Ca5Ir19P12 (P-62m, hexagonal) was studied in r²SCAN, where its volume equals 15.1 Å³/atom. When it is measured, the volume is 15.05 Å³/atom (diffraction).
Within r2SCAN+D4, SiTe (Fmmm) is found to have a volume of 33.1 Å³/atom.